| Formula | Space group | System | Theory | Result | lab value |
|---|---|---|---|---|---|
| Ta3Nb2Fe | Cmmm | spins alternating (001) planes | DFT-r2SCAN | calculated energy band gap 0.00 eV | - |
| ordered Cd0.6Hg0.4Se | Imm2, No. 44 | - | DFT-PBEsol | formation energy from the elements -0.41 eV atom⁻¹ | - |
| SnMoS4 | P2/m, No. 10 | - | optB88-vdW | average volume per atom 21.2 A^3/atom | - |
| Be8CoIrAl2 | P-4m2, No. 115 | +0.5% uniaxial strain along [100] | DFT-r2SCAN | unit-cell parameter c 12.03 Å; ρ_calc 5.715 g/cm3; mean nearest-neighbour (NN) spacing 2.233 Å; shortest Al–neighbor distance in the first coordination shell 2.457 Å; longest center-to-vertex distance in the Al coordination polyhedron 2.646 Å; average Poisson strain -0.063 % | - |
| TaCo3 | I4/mmm, No. 139 | - | DFT (LDA) | electronic density of states near the Fermi level (within about 0.2 eV) 1.271 states/eV per atom | - |
| Ga5N3Se3 | Pmm2 | - | BEEF-vdW | calculated energy band gap 0.00 eV | - |
| Co2NiGa3 | P4/mmm, No. 123 | -1% biaxial strain in the (001) plane | DFT-r2SCAN | cell parameter a 2.749 Å; unit-cell parameter c 9.229 Å; ρ_calc 9.181 g/cm3; mean nearest-neighbour (NN) spacing 2.472 Å; shortest Ga–neighbor distance in the first coordination shell 2.462 Å; longest center-to-vertex distance in the Ga coordination polyhedron 3.167 Å | - |
| tetragonal CaTiO3 perovskite | - | -0.75% uniaxial strain along [110] | DFT-PBEsol | average volume per atom 11.0 A^3/atom | unstrained CaTiO3 (I4/mcm): volume = 11.76 Å³/atom (298 K, diffraction) |